NiSeO3 [Pnma, #62], (001)-plane biaxial strain: -4.5% by PBEsol (remark: not the ground state) → magnetic moment 0.40 μB/atom
Co2NiCu2 [C2/m], -1% uniaxial strain along [010] by PBEsol → magnetic moment 0.73 μB/atom
FeCo5Li2 [I4/mmm, #139], uniaxial strain ∥ [100]: -1.6% by PBEsol → magnetic moment 1.24 μB/atom
Hf4FeZn3 [P4/mmm, #123], (001)-layered antiferromagnetic order by LDA → magnetic moment 0.00 μB/atom
Fe2AlB2 MAB phase, [100]–[001] shear strain: +1.8% by TASK → magnetic moment 0.63 μB/atom; vs expt.: unstrained Fe2AlB2 (Cmmm): saturation moment per atom = 0.48 μB (2 K, saturation magnetisation)
FeAg3C6N6 [P-31m, #162] by r2SCAN → magnetic moment 0.06 μB/atom
V4O9 [Pnma], +0.5% uniaxial strain along [010] by PBEsol → magnetic moment 0.14 μB/atom
CrGa3 [I4/mmm] by HISS (remark: not the ground state) → magnetic moment 0.97 μB/atom
Co4NiCu5 [P3m1, #156] by PBEsol → magnetic moment 0.70 μB/atom
CrPt4NiP [P4/mmm] by r2SCAN → magnetic moment 0.47 μB/atom
TiCo4Al3 [I4/mmm, #139], 6 GPa by r2SCAN → magnetic moment 0.16 μB/atom
VFeCo6 [P-6m2] by PBEsol+SOC (remark: doubtful) → magnetic moment 0.96 μB/atom
TiFe4In [F-43m, #216], (111)-plane biaxial strain: +2.4% by r2SCAN (remark: doubtful) → magnetic moment 1.35 μB/atom
Cr2AuSe4 [Fd-3m] by N12 → magnetic moment 0.75 μB/atom
NpSb [P4/mmm, #123] by WC → magnetic moment 2.21 μB/atom
ReNi7 [Fm-3m, #225] by MS-PBEl → magnetic moment 0.44 μB/atom